## monoclinic ordered GeS₀.₂₅Se₀.₇₅ (space group Pm, #6), +1% biaxial strain parallel to (001)
DFT-LDA results
volume: 21.4 Å³ per atom

## rhombohedral Al1 Ga1 In2 O6 (space group R3, #146), at 2 gigapascals
PBE+D3 results
volume: 11.1 Å³ per atom

## CaGa2As2 (space group R-3m), -1% uniaxial strain along [11-20]
PET-OMAD-S (machine-learned potential) results
volume: 22.5 Å³ per atom

## osbornite (TiN)
MEAM (force field) results
volume: 9.5 Å³ per atom
experimental value: volume = 9.49 Å³/atom (diffraction)

## orthorhombic Al3 N4 Y1 (space group Cmmm, #65), +3% biaxial strain parallel to (001)
DFT (PBE) results
volume: 10.6 Å³ per atom

## orthorhombic ordered Si₀.₅Ge₀.₅ (space group Pmma, #51), at 6 gigapascals
DFT (PBEsol) results
volume: 20.1 Å³ per atom

## cubic Mn1 O2 (space group Fd3̄m, #227)
DFT (PBE) results
volume: 11.2 Å³ per atom
experimental value: Mn1 O2 (P42/mnm): volume = 9.26 Å³/atom (diffraction)

## monoclinic Li1 O8 Sb3 (space group P2₁/c, #14)
PET-OMat-S (machine-learned potential) results
volume: 11.8 Å³ per atom
experimental value: volume = 11.20 Å³/atom (diffraction)

## Hf3SiCN3 (space group P4mm)
PET-OMAD-S (machine-learned potential) results
volume: 11.3 Å³ per atom

## 1T-HfS2 (space group P-3m1), -1% biaxial strain in the (0001) plane
DFT-LDA results
volume: 20.4 Å³ per atom

## InMnH3 (space group R3m)
DFT (PBEsol) results
volume: 8.0 Å³ per atom

## Pb2SeTe (space group P3m1)
DFT (PBE) results
volume: 41.1 Å³ per atom

## cubic Mn1 Pt1 Sb1 (space group F4̄3m, #216)
MACE-MPA-0 (machine-learned potential) results
volume: 20.4 Å³ per atom
experimental value: volume = 19.81 Å³/atom (diffraction)

## scheelite-type CaMoO4 (space group I41/a), -1.5% biaxial strain in the (001) plane
PET-MAD-S 1.6 (machine-learned potential) results
volume: 12.8 Å³ per atom
experimental value: unstrained CaMoO4 (I41/a): volume = 12.98 Å³/atom (diffraction)

## wurtzite ZnSe (space group P6₃mc, #186)
revPBE+D3(BJ) results
volume: 22.4 Å³ per atom
experimental value: volume = 22.39 Å³/atom (diffraction)

## tetragonal Ag1 O1 (space group P4₂/mmc, #131)
PET-OMat-S (machine-learned potential) results
volume: 15.1 Å³ per atom
experimental value: Ag1 O1 (C2/c): volume = 13.33 Å³/atom (diffraction)